First-principles data

r2SCAN predicts that LaCuOSe (P4/nmm, no. 129) has a static relative permittivity of 19.7. r2SCAN and r2SCAN+rVV10 predicts that Nd2(C3H2O6)3·6H2O (R32) has a static relative permittivity of 4.7. r2SCAN and r2SCAN+rVV10 gives BaYCuTe$_{2}$Se (Cmcm, no. 63) a static relative permittivity of 14.5. r2SCAN predicts that SrMg2FeH8 (P-3m1) has a static relative permittivity of 11.9. r2SCAN predicts that Ba$_{2}$SiO$_{4}$ (Pnma, no. 62) (remark: has imaginary modes) has a static relative permittivity of 11.1. r2SCAN gives Ca$_{2}$MgO$_{3}$ (P-3m1, no. 164) a static relative permittivity of 13.7. r2SCAN and HSE06 predicts that La$_{4}$CuO$_{7}$ (C2/m, no. 12) has a static relative permittivity of 22.3. r2SCAN predicts that Ba$_{6}$Mg$_{11}$F$_{34}$ (P-1, no. 2) has a static relative permittivity of 8.6. r2SCAN gives ZnTe6O13 (R-3) a static relative permittivity of 26.2. r2SCAN gives CaHfO$_{3}$ (P4mm, no. 99) a static relative permittivity of 41.0. r2SCAN+U and HSE06 gives ZnMnIrO$_{6}$ (P-31c, no. 163) a static relative permittivity of 24.4. r2SCAN and r2SCAN+rVV10 predicts that In5As3S3 (Pmm2) has a static relative permittivity of 12.7. r2SCAN+U and HSE06 predicts that CaY3Ti4O12 (P1) has a static relative permittivity of 23.2. r2SCAN and HSE06 gives BaVS$_{3}$ (Cc, no. 9) a static relative permittivity of 15.7. r2SCAN predicts that Mg2B2O5 (P21/c) has a static relative permittivity of 6.7. Measurements on Mg2B2O5 (P-1) find a static permittivity of 6.6 (polycrystal, 97% dense, dielectric resonator). r2SCAN predicts that SiO$_{2}$ (Cmc2$_{1}$, no. 36) has a static relative permittivity of 3.4. In experiments on SiO2 (amorphous, fused silica), the static permittivity is 3.78. r2SCAN gives Ge$_{2}$B$_{2}$O$_{5}$ (P1, no. 1) a static relative permittivity of 10.1. r2SCAN+U and HSE06 gives SrMn2F6 (C2/m) a static relative permittivity of 7.7. r2SCAN predicts that La(SO4)Cl (P21/c) has a static relative permittivity of 12.2. r2SCAN+U and HSE06 gives FeGe(BO$_{3}$)$_{2}$ (P-1, no. 2) a static relative permittivity of 8.7. r2SCAN predicts that Ho$_{2}$ZrS$_{5}$ (Pnma, no. 62) has a static relative permittivity of 18.3. r2SCAN predicts that BaCa$_{2}$WN$_{4}$ (Pmn2$_{1}$, no. 31) has a static relative permittivity of 10.9. r2SCAN and PBEsol+U predicts that GaCr$_{3}$HfSe$_{8}$ (R3m, no. 160) has a static relative permittivity of 15.3. r2SCAN predicts that Ga2P3O9F3 (P63/m) has a static relative permittivity of 5.5. r2SCAN and r2SCAN+rVV10 gives AlPS$_{4}$ (I222, no. 23) a static relative permittivity of 5.2. r2SCAN gives SnBaSi₂O₆ (#63) a static relative permittivity of 9.2. PBEsol+U gives MgRu2O6 (P42/mnm) a static relative permittivity of 27.3. r2SCAN+U and HSE06 gives BaW$_{2}$O$_{6}$ (C2/m, no. 12) a static relative permittivity of 13.5. r2SCAN+U and HSE06 predicts that AgCoRhF$_{6}$ (P312, no. 149) has a static relative permittivity of 5.3. r2SCAN and r2SCAN+rVV10 gives γ-InSe (R3m, no. 160) a static relative permittivity of 9.7. When it is measured, the static permittivity is 10.9 (in the basal plane). r2SCAN+U and HSE06 predicts that BaLa$_{2}$Cr$_{2}$O$_{7}$ (I4/mmm, no. 139) has a static relative permittivity of 20.8. r2SCAN and r2SCAN+rVV10 gives delta-GeS$_{2}$ (I4$_{1}$/acd, no. 142) a static relative permittivity of 6.5.